crystal  symmetry  case  functional  remark  result  experimental value
VRh2Ga  P4/mmm  -  DFT (PBEsol)  -  length of lattice vector a 2.786 Å; lattice parameter c 6.855 Å; calculated density 10.19 g/cm^3; mean nearest-neighbor separation 2.607 Å  -
Hf4Ru  I4/m  external pressure of 6 GPa  DFT (PBEsol)  -  D(E) averaged from about 0.2 eV below to about 0.2 eV above E_F 1.006 states/eV per atom  -
Li2HgSiSe3Te  Cm  -  PET-OMat-S (machine-learned potential)  -  bulk modulus 31 GPa  -
Cs2SiAs2  Ibam  -  DFT (PBEsol)  -  static dielectric constant ε_0 10.7  -
monoclinic InSe  -  -  B1WC  -  calculated bandgap energy 1.70 eV  InSe (layered): band gap = 1.29 eV (indirect)
ordered In0.25Al0.75As0.5P0.5  P3m1  -  PET-OMat-S (machine-learned potential)  -  formation enthalpy -0.45 eV/atom  -
ordered CaS0.5Se0.5  R-3m  under biaxial strain of +0.75% in the (0001) plane  DFT (PBEsol)  -  volume 24.1 Å³ per atom  -
Sr2CaO2ClBr  I4mm  -  DFT (PBEsol)  -  formation enthalpy -2.63 eV/atom  -
SrCaZr2O6  Imm2  on the lattice of SrCaTi2O6  hybrid DFT (HSE06)  -  calculated minimum vertical band gap 5.649 eV  -
ordered HgS0.75Se0.25  Pmn2_1  -  DFT (PBEsol)  -  formation enthalpy -0.20 eV/atom  -
YZrSb2  C2/m  -  HSE12  -  D(E) averaged from about 0.4 eV below to about 0.4 eV above E_F 0.393 states/eV per atom  -
wolframite-type ScNbO4  P2/c  +1% uniaxial strain along [001]  AK13  -  direction-averaged optical dielectric constant 5.035; long-wavelength index of refraction (isotropic average) 2.244  -
VAlO3  R-3  -  DFT (PBEsol)  -  formation enthalpy -2.66 eV/atom  -
Laves phase CsBi2  -  -  DFT (LDA)  -  volume 36.7 Å³ per atom  -
Ta3GaC2  P6_3/mmc  -  PET-OMAD-S (machine-learned potential)  -  modulus of rigidity (Hill average) 111.9 GPa; Hill Young's modulus E_H 285.5 GPa; elastic modulus C11 335.6 GPa; elastic modulus C12 120.7 GPa; elastic modulus C13 171.1 GPa; elastic modulus C33 319.1 GPa  -
alpha-As2Te3  C2/m  -  r2SCAN+D3(BJ)  -  volume 29.1 Å³ per atom  volume = 28.45 Å³/atom (diffraction)
CaGe4O9  C2  -  DFT (r2SCAN)  -  static dielectric constant ε_0 11.7  -
SrPdGa  P-6m2  -  r2SCAN+SOC  -  D(E) averaged from about 0.2 eV below to about 0.2 eV above E_F 0.637 states/eV per atom  -
RuSF  P3m1  -  DFT (r2SCAN)  -  D(E) averaged from about 0.2 eV below to about 0.2 eV above E_F 0.474 states/eV per atom; mean Fermi speed 1.449 10⁵ m/s; spin polarisation of the electronic states near the Fermi level -48.29 %; maximum site-projected spin moment 0.564 Bohr magnetons  -
BaGaTaO5  C2/c  -  vdW-DF-cx  -  average electron effective mass 0.66 m₀  -
ordered Sc0.5Al0.5N  P4/nmm  -  DFT (r2SCAN)  -  formation enthalpy -1.71 eV/atom  -
BeZnSi2As4  I-4  -  DFT (r2SCAN)  -  volume 20.2 Å³ per atom  -
LaAl2Sb  P4/mmm  -  DFT (r2SCAN)  -  formation enthalpy -0.44 eV/atom  -
Al2S2BrI  Pmm2  -  MACE-MPA-0+D3(BJ) (machine-learned potential)  without LO-TO splitting  highest optical phonon frequency at Γ 382 cm-1  -